Computed values

When monoclinic C₄H₅ErN₂O₇S (No. 14) is calculated with DFT-HSE06 (remark: 4f levels left out), the theoretical least direct gap is 4.80 eV. When triclinic Er₂Zn(SO₄)₂(TeO₃)₂ (No. 2) is calculated with DFT-r2SCAN (remark: 4f levels left out), the theoretical least direct gap is 4.82 eV, the theoretical band gap with spin-orbit coupling is 4.55 eV and the theoretical least direct gap with spin-orbit coupling is 4.78 eV. We ran DFT-HSE06 on CuAl2O4 (Cm) and found that its theoretical least direct gap is 0.91 eV. We ran DFT-HSE06 on hexagonal ordered W₀.₇₅Mo₀.₂₅Te₀.₅Se₁.₅ (No. 187) and found that its theoretical least direct gap is 1.34 eV, its theoretical band gap with spin-orbit coupling is 1.10 eV and its theoretical least direct gap with spin-orbit coupling is 1.15 eV. We ran r2SCAN+rVV10 on monoclinic ScGaBr₄ (No. 12) and found that its theoretical least direct gap is 1.30 eV. When rhombohedral Tl₃PaPu₃S₈ (No. 166) is calculated with DFT-HSE06, the theoretical least direct gap is 1.81 eV. We ran DFT-HSE06 on monoclinic NbBr₃Cl (No. 12) and found that its theoretical least direct gap is 1.82 eV and its theoretical band gap with spin-orbit coupling is 1.77 eV. We ran DFT-HSE06 on monoclinic Sr₂GaGeN (No. 11) and found that its theoretical least direct gap is 1.18 eV and its theoretical band gap with spin-orbit coupling is 0.50 eV. We ran DFT-HSE06 on HfNF (Pmmn) and found that its theoretical least direct gap is 3.47 eV, its theoretical band gap with spin-orbit coupling is 3.48 eV and its theoretical least direct gap with spin-orbit coupling is 3.48 eV. We ran DFT-HSE06 on rhombohedral ordered RbI₀.₅Br₀.₅ (No. 166) and found that its theoretical least direct gap is 4.88 eV, its theoretical band gap with spin-orbit coupling is 4.55 eV and its theoretical least direct gap with spin-orbit coupling is 4.55 eV. When orthorhombic FeZr₆Br₁₄ (No. 64) is calculated with DFT-HSE06, the theoretical least direct gap is 2.20 eV and the theoretical band gap with spin-orbit coupling is 2.12 eV. When CoRhIO6 (P-31c) is calculated with DFT-HSE06, the theoretical least direct gap is 2.89 eV and the theoretical band gap with spin-orbit coupling is 2.52 eV. We ran DFT-HSE06 on triclinic NH₄(C₂HO₄)(C₂H₂O₄)·2H₂O (No. 2) and found that its theoretical least direct gap is 4.98 eV and its theoretical band gap with spin-orbit coupling is 4.99 eV. In experiments on it, the optical gap is 4.01 eV. We ran r2SCAN+rVV10 on orthorhombic Rb₄K₃O₂I₃ (No. 71) and found that its theoretical least direct gap is 1.26 eV and its theoretical band gap with spin-orbit coupling is 1.26 eV. When Cm2Ta2O7Cl2 (C2/m) is calculated with DFT-HSE06, the theoretical least direct gap is 4.53 eV and the theoretical band gap with spin-orbit coupling is 3.97 eV. When monoclinic KNaNbF₆ (No. 15) is calculated with DFT-HSE06, the theoretical least direct gap is 2.34 eV. When AgSeS2O8 (C2/m) is calculated with DFT-HSE06, the theoretical least direct gap is 1.87 eV. We ran DFT-HSE06 on monoclinic K₂Ag₂US₄ (No. 12) and found that its theoretical least direct gap is 2.44 eV. When orthorhombic Ba₂Y₂CuPtO₈ (No. 62) is calculated with r2SCAN+U, the theoretical least direct gap is 1.15 eV and the theoretical band gap with spin-orbit coupling is 1.03 eV. We ran r2SCAN+U on orthorhombic LiTiMoO₄ (No. 63) and found that its theoretical least direct gap is 3.13 eV. When cubic GaTi₄Se₈ (No. 216) is calculated with DFT-HSE06, the theoretical least direct gap is 1.07 eV. When Tl2BaNbBr8 (P2/m) is calculated with r2SCAN+rVV10, the theoretical least direct gap is 0.66 eV and the theoretical band gap with spin-orbit coupling is 0.65 eV. When monoclinic RbLiCrCl₆ (No. 5) is calculated with DFT-HSE06, the theoretical least direct gap is 1.37 eV. We ran r2SCAN+rVV10 on orthorhombic InOBr (No. 59) and found that its theoretical least direct gap is 2.85 eV.